Simulation summary

[r²SCAN+D3(BJ)] monoclinic GaIn3S4 (space group Cm, no. 8), +1% biaxial strain in the (100) plane: conduction-band effective mass = 0.18 mₑ
[GGA-PBEsol] orthorhombic GeHgLi2S2Se2 (space group Fmm2, no. 42): conduction-band effective mass = 0.17 mₑ
[MS2] rhombohedral GaInO4Zn (space group R3m, no. 160): conduction-band effective mass = 0.19 mₑ; vs expt.: GaInO4Zn (R-3m): electron mass = 0.2 m_e (Seebeck coefficient against carrier density)
[optB88-vdW] triclinic C10H14O4Pt (space group P-1, no. 2), +1% biaxial strain in the (001) plane: conduction-band effective mass = 2.94 mₑ
[optB88-vdW] orthorhombic Al2STe2 (space group Imm2, no. 44): conduction-band effective mass = 0.42 mₑ
[MS1] monoclinic HgS4TeZn4 (space group Cm, no. 8): conduction-band effective mass = 0.13 mₑ
[rev-vdW-DF2] rhombohedral B4CCl6O (space group R3m, no. 160), +3% shear strain between [0001] and [11-20] (remark: doubtful: the result may have an error that comes from the set-up or the analysis): conduction-band effective mass = 3.07 mₑ
[HLE16] C9H5N (space group P-1) (remark: doubtful): conduction-band effective mass = 3.73 mₑ